Computed values

With MACE-MPA-0 (machine-learned potential), we obtain for Ta3Nb2VN6 (space group P3) a shear modulus (Hill average) of 82.07 GPa, a Young's modulus (Hill average) of 222.7 GPa, an elastic constant C11 of 373.0 GPa, an elastic constant C12 of 232.3 GPa, an elastic constant C13 of 170.7 GPa and an elastic constant C33 of 442.0 GPa. Calculations on MgBe2As2 (space group P-3m1) with PET-OMat-S (machine-learned potential) yield a volume of 16 Å³/atom. With HSE06@PBE, we obtain for In3GaN4 (space group C2/m) (+1.6% biaxial strain in the (001) plane) a calculated band gap of 1.0 eV. Calculations on rock-salt TiN (space group Fm-3m) with r²SCAN yield a density of states within about 0.2 eV of the Fermi level of 0.407 states/eV per atom, a mean Fermi velocity of 7.308 10⁵ m/s, a shear modulus (Hill average) of 197.8 GPa, a Young's modulus (Hill average) of 485.0 GPa, an elastic constant C11 of 611.0 GPa and an elastic constant C12 of 136.6 GPa. In experiments on TiN (Fm-3m), the shear modulus is 173 GPa (Brillouin scattering), the Young's modulus is 350 GPa, the C11 is 625 GPa (cubic) and the C12 is 171 GPa (cubic). With GGA-PBEsol, we obtain for ζ-dimanganese nitride (-1.2% axial strain in the [001] direction) a density of states within about 0.4 eV of the Fermi level of 0.807 states/eV per atom, a spin polarisation near the Fermi level of 5.77 % and a largest spin moment on one atom of 2.025 μB. As measured, unstrained Mn2N (orthorhombic, Pbcn) has an ordered moment of 1.6 μB (for Mn, 120 K). Calculations on Pb2HfTiO6 (space group P4mm) with GGA-PBEsol yield a density of 9.151 g/cm³, a mean distance to the nearest neighbour of 2.039 Å, a lattice constant a of 5.628 Å and a shortest distance from Pb to another atom of 2.528 Å. Calculations on a two-dimensional structure of sodium tetrachlorobismuthate with HSEsol yield a calculated band gap of 3.7 eV. With revPBE+D3(BJ), we obtain for GaPSe4 (space group I-4) (-1.2% isotropic strain within the (001) plane) (remark: doubtful: it relaxed to a cell whose proportions differ from the given one's by over 8%) a hole mass (harmonic mean over directions) of 0.541 m_e, an energy relative to the unstrained cell of 0.972 meV/atom and a mean in-plane stress, positive in tension of -0.307 GPa. Calculations on Ba2OCl2 (space group Cmmm) with GGA-PBE yield a calculated smallest direct gap of 3.286 eV. With LAK, we obtain for MgSc2PbO6 (space group Imm2) (remark: doubtful: it includes the strain energy of another functional's geometry) a formation energy of -2.7 eV/atom. With PET-MAD-S 1.6+D3(BJ) (machine-learned potential), we obtain for W4S3Se5 (space group P3m1) a volume of 20 Å³/atom. With GGA-PBEsol, we obtain for B3 zinc(II) oxide a hole mass (harmonic mean over directions) of 0.336 m_e. As measured, ZnO (wurtzite, P63mc) has a hole mass of 0.59 m_e (single value). Calculations on AuAg (space group R-3m) with GGA-PBE yield a lattice constant a of 2.932 Å, a lattice constant c of 14.38 Å, a density of 14.19 g/cm³ and a mean distance to the nearest neighbour of 2.932 Å. With PBE+D4, we obtain for CdZn7Te8 (space group R3m) (-1% isotropic strain within the (0001) plane) a hole mass (harmonic mean over directions) of 0.296 m_e. With rigid-ion Morse (force field), we obtain for MgZn7O8 (space group Pm) (+0.8% isotropic strain within the (010) plane) an energy relative to the unstrained cell of 0.732 meV/atom and a mean in-plane stress, positive in tension of 1.297 GPa. With GGA-PBE, we obtain for WMoO6 (space group Fm-3m) (+1% axial strain in the [111] direction) an energy relative to the unstrained cell of 0.789 meV/atom and a uniaxial stress, positive in tension of 1.836 GPa. With HSE06@PBE, we obtain for sodium phosphate dibasic (space group P21) (-1% axial strain in the [010] direction) a calculated smallest direct gap of 6.926 eV. Calculations on Sc2GaAlSe6 (space group Cm) with SevenNet-l3i5+D3(BJ) (machine-learned potential) yield a volume of 23 Å³/atom. With GGA-PBE, we obtain for lead zirconium oxide (space group P4mm) (remark: without LO-TO splitting) a highest zone-center phonon of 537 cm-1. Calculations on Ge7Si3 (space group R3m) (+0.5% isotropic strain within the (11-20) plane) with Tersoff (force field) yield an energy relative to the unstrained cell of 0.625 meV/atom and a mean in-plane stress, positive in tension of 0.910 GPa. Calculations on NbBi (space group I41md) with PET-MAD-S 1.6 (machine-learned potential) yield a shear modulus (Hill average) of 63.37 GPa, a Young's modulus (Hill average) of 161.9 GPa, an elastic constant C11 of 199.5 GPa, an elastic constant C12 of 115.2 GPa, an elastic constant C13 of 79.24 GPa and an elastic constant C33 of 161.4 GPa. With GGA-PBE, we obtain for a two-dimensional structure of ZrSSe a formation energy of -1.5 eV/atom. With PET-OMAD-S (machine-learned potential), we obtain for β-tin elemental silicon (space group I41/amd) (-1% isotropic strain within the (001) plane) an energy relative to the unstrained cell of 2.081 meV/atom and a mean in-plane stress, positive in tension of -2.255 GPa. With GFN1-xTB (tight binding), we obtain for WMoS2Se2 (space group P3m1) (+4.5% biaxial strain in (0001), no Poisson relaxation) an energy relative to the unstrained cell of 41.82 meV/atom and a mean in-plane stress, positive in tension of 7.554 GPa. Calculations on AlH2F (space group P4/mmm) with r²SCAN yield a volume of 10 Å³/atom. Calculations on WFePtNi (space group P4mm) with GGA-PBE yield a density of 14.99 g/cm³, a mean distance to the nearest neighbour of 2.610 Å, a lattice constant a of 2.701 Å, a lattice constant c of 7.491 Å and a mean distance from the W site to its 12 nearest neighbours of 2.715 Å. With r2SCAN+D3(BJ), we obtain for AgCuIn4 (space group I422) (+2% axial strain in the [001] direction) a volume of 21 Å³/atom. With GGA-PBE, we obtain for rocksalt lithium hydride a volume of 8 Å³/atom. As measured, it has a volume of 8.16 Å³/atom (diffraction). Calculations on CrAl5 (space group P6322) (+0.75% isotropic strain within the (0001) plane) with GGA-PBE yield a density of states within about 0.4 eV of the Fermi level of 0.324 states/eV per atom, an energy relative to the unstrained cell of 1.193 meV/atom and a mean in-plane stress, positive in tension of 1.774 GPa. With SevenNet-l3i5+D3(BJ) (machine-learned potential), we obtain for LaCu2AlO4 (space group C2/m) a bulk modulus of 118 GPa. With HSE, we obtain for HfZrS2Se2 (space group Cm) (+1.5% axial strain in the [001] direction) a calculated smallest direct gap of 1.177 eV. With PET-OMat-S (machine-learned potential), we obtain for beta1-trinickel silicide (+2.4% isotropic strain within the (111) plane) a lowest optical phonon at the zone centre (negative if imaginary) of 161.6 cm⁻¹.